Benchmark for ErSi2 (I41/amd)

Lattice constant a. Measurements give 3.937 Å. Calculations give 3.959 Å with DFT-PBEsol.

Lattice constant c. Measurements give 13.616 Å. Calculations give 13.85 Å with DFT-PBEsol.